PET-MAD-S 1.6 (machine-learned potential) predicts that AlPtSi (#216) (remark: without LO-TO splitting) has a top zone-centre optical mode of 288 1/cm.
r2SCAN gives Pt₂Ta₅Ti (#115) an E_f of -0.52 eV per atom.
r2SCAN predicts that Sn₂PtCdO₆ (#65) (uniaxially strained by +0.75% along [001]) has a mean atomic volume of 12.6 Å³/atom.
MACE-MPA-0 (machine-learned potential) gives GeS₂ (#122) a mean atomic volume of 25.3 Å³/atom. When it is measured, the volume is 22.88 Å³/atom (diffraction).
optPBE-vdW gives AlGaAu₂Se₄ (#121) a mean atomic volume of 25.7 Å³/atom.
r2SCAN predicts that anatase HfO₂ (#141) (uniaxially strained by +1% along [001]) has an a of 3.967 angstrom, a lattice parameter c of 10.58 angstrom, a calculated density of 8.398 g cm⁻³, an average nearest-neighbor distance of 2.049 angstrom, a shortest Hf–X distance (X in the first shell) of 2.049 angstrom and a longest Hf–neighbour distance in the first coordination sphere of 2.129 angstrom. As measured, unstrained HfO2 (phase not stated) has a density of 10.108 g/cm³ (X-ray diffraction).
PET-OMat-S (machine-learned potential) gives In₄Na₂I₃Cl₃ (#5) an E_f of -1.06 eV per atom.
r2SCAN gives Li5AgSb2O8 (P-4) (remark: doubtful: the cell and its end members may not have kept one structure) an energy of mixing ΔE_mix (reference states: Ag₃SbO₄ and Li₃SbO₄, both in space group P-43n) of 13.80 meV/atom.
TPSS predicts that zinc-blende MnTe (remark: not the ground state) has a total magnetic moment per atom of 2.50 Bohr magnetons per atom.
optPBE-vdW gives CaMg₃ (#139) a mean atomic volume of 27.1 Å³/atom.
PBEsol predicts that MgTa2C (P63/mmc) (remark: without LO-TO splitting) has a top zone-centre optical mode of 692 1/cm.
PET-OMat-S (machine-learned potential) gives 2H-ZnSe (biaxial ε∥ = -1%, (11-20) plane) an E_strain of 1.570 meV/atom and a mean in-plane stress (negative in compression) of -1.048 GPa.
HSE06+D3(BJ) predicts that In₂Si₂Te₃S₃ (#8) has a computed band gap of 1.31 eV.
SCAN+rVV10 gives NiAuCo (#107) an E_f of 0.10 eV per atom.
PBEsol gives B19 MoRh (Pmma) (+2.4% uniaxial strain along [010], other dimensions held) a minimum optical phonon frequency ω_min at the Γ point (imaginary modes negative) of 68.91 1/cm.
N12 gives SnCdPAs (#24) (biaxial ε∥ = +1%, (100) plane) an E_strain of 1.136 meV/atom and a mean in-plane stress (negative in compression) of 0.771 GPa.